Q: What does HSE06@PBE give for InAl7N8 (Cm)?
A: The calculated smallest direct gap is 4.455 eV.

Q: What does rev-vdW-DF2 give for senarmontite (Sb2O3) (+0.5% isotropic strain within the (001) plane)?
A: The calculated smallest direct gap is 3.191 eV.
Measurements on unstrained Sb2O3 (orthorhombic, Pccn) find an optical gap of 3.3 eV.

Task: estimate the GW (G0W0 from PBE) result for Cu2O (R-3m).
Answer: calculated smallest direct gap 2.160 eV
When Cu2O (Pn-3m) is measured, the band gap is 2.17 eV.

Q: What does hybrid DFT (HSE06) give for InBr (Cmcm)?
A: The calculated smallest direct gap is 1.533 eV.
Measurements on it find a smallest direct gap of 2.33 eV (2 K, polarised reflection).

Task: estimate the hybrid DFT (HSE06) result for Ca2TiSnO6 (Pmm2).
Answer: calculated smallest direct gap 5.025 eV

Task: estimate the hybrid DFT (HSE06) result for Pb4SSeTe2 (R3m) (+1% biaxial strain in the (0001) plane) (remark: doubtful: the step to a band edge, which was taken from another method's bands, may not hold here).
Answer: calculated smallest direct gap 0.810 eV

Q: What does HSE06@PBE give for Ba2CaTeO6 (Fm-3m)?
A: The calculated smallest direct gap is 5.085 eV.

Task: estimate the HSE06@PBE result for β-Y2Si2O7 (uniaxially strained by -0.8% along [001]).
Answer: calculated smallest direct gap 6.547 eV

Task: estimate the DFT (PBE) result for SnMoS4 (P-6m2).
Answer: calculated smallest direct gap 1.131 eV

Task: estimate the DFT (PBE) result for ordered Hf0.25Zr0.75O2 (C222) (+1.5% isotropic strain within the (001) plane).
Answer: calculated smallest direct gap 4.075 eV

Task: estimate the GLLB-SC result for Pb2SnO4 (P42/mbc).
Answer: calculated smallest direct gap 3.800 eV

Task: estimate the GW (G0W0 from PBEsol) result for CdTe.
Answer: calculated smallest direct gap 1.383 eV
As measured, it has a band gap of 1.45 eV (cubic).

Task: estimate the HSE03 result for BaGa2As2 (P21/c) (under 1.5 GPa).
Answer: calculated smallest direct gap 1.738 eV

Task: estimate the DFT (PBEsol) result for altaite (PbTe).
Answer: calculated smallest direct gap 0.751 eV
Experimentally, it has a smallest direct gap of 0.32 eV (rocksalt, 300 K).

Task: estimate the DFT (PBEsol) result for zinc-blende HfC (F-43m) (uniaxially strained by -1.5% along [001]).
Answer: calculated smallest direct gap 0.281 eV

Task: estimate the DFT (PBEsol) result for TiSi5C6 (P3m1) (uniaxially strained by +1% along [11-20]).
Answer: calculated smallest direct gap 1.392 eV